DFT results

At the DFT (PBEsol) level, hexagonal tungsten disilicide (P6_222) (-2% biaxial strain in the (11-20) plane) shows a volume per atom of 12.9 A^3/atom. In experiments on unstrained WSi2 (I4/mmm), the volume is 13.48 Å³/atom (diffraction).
According to RPBE, Zn4SeTe3 (P3m1) has a volume per atom of 30.5 A^3/atom.